CrN [P6̄m2] | HSE06 | calculated band-gap energy 0.0 eV
CsK₂LiGe₃Si [Pnma] | HSE06 | calculated band-gap energy 1.9 eV
K₂MgNbTe₄ [I4̄2m] | r2SCAN | calculated band-gap energy 0.0 eV
Ni2Pd5Cu4Au [P4/mmm] | r2SCAN | calculated band-gap energy 0.0 eV
LaTiSbS₆ [Cmc2₁] | r2SCAN+rVV10 | calculated band-gap energy 0.3 eV
Si₃O₄N₂H₂ [C2/c] | r2SCAN+rVV10 | calculated band-gap energy 5.4 eV
Ca₃Ga₃As₄ [P3̄m1] | r2SCAN | calculated band-gap energy 0.0 eV
beta-HgCrO₄ | HSE06 | calculated band-gap energy 2.7 eV
Ca₃ScTiO₆ [R3̄c] | r2SCAN | calculated band-gap energy 0.7 eV
LiCr₄AlC₂ [Pmma] | r2SCAN | calculated band-gap energy 0.0 eV
Mn₅CP₂ [Pmna] | r2SCAN+rVV10 | calculated band-gap energy 0.0 eV
NaSiBO₄ [P6₃] | r2SCAN | calculated band-gap energy 6.3 eV
CaAl₂ThO₆ [Pmn2₁] | r2SCAN | calculated band-gap energy 5.4 eV
FePdSb₂ [P3̄m1] | r2SCAN+rVV10 | calculated band-gap energy 0.0 eV
Bi2IrSe5 [P-1] | HSE06+D3 | calculated band-gap energy 0.8 eV
CrVO₅ [P4/n] | r2SCAN+U | calculated band-gap energy 0.8 eV
BaAu2SiS4 [I222] | r2SCAN | calculated band-gap energy 1.4 eV
Li₂GeIrO₆ [R3] | r2SCAN | calculated band-gap energy 0.6 eV
Ba₃SrSc₂Os₂O₁₂ [Pn3̄m] | HSE06 | calculated band-gap energy 1.7 eV
ZrVSbO₇ [P2/c] | r2SCAN+rVV10 | calculated band-gap energy 3.3 eV
K₄CdAsP [P2₁/m] | HSE06 | calculated band-gap energy 1.4 eV
InTi₂S₄ [Fd3̄m] | r2SCAN | calculated band-gap energy 0.0 eV
YCuNiS₄ [P1̄] | r2SCAN+rVV10 | calculated band-gap energy 0.4 eV
Hg₂ZnO₃ [Cc] | r2SCAN+rVV10 | calculated band-gap energy 1.4 eV
chalcopyrite MgSiAs₂ | HSE06 | calculated band-gap energy 1.8 eV; vs experiment: band gap = 1.83 eV
NbMnAuSnSi [Cm] | r2SCAN | calculated band-gap energy 0.0 eV
Rb4AgAu3 [Im-3m] | r2SCAN | calculated band-gap energy 0.0 eV
α-MoSi₂ [I4/mmm] | r2SCAN | calculated band-gap energy 0.0 eV
CoInSn2 [P4/nmm] | r2SCAN | calculated band-gap energy 0.0 eV
SrI₂Br₄ [I4₁/a] | HSE06 | calculated band-gap energy 2.0 eV
Si₂BAs [Pna2₁] | HSE06 with spin-orbit coupling | calculated band-gap energy 0.9 eV
Ni₃RuSb₃ [C2/m], spin-unpolarized | r2SCAN+rVV10 | calculated band-gap energy 0.0 eV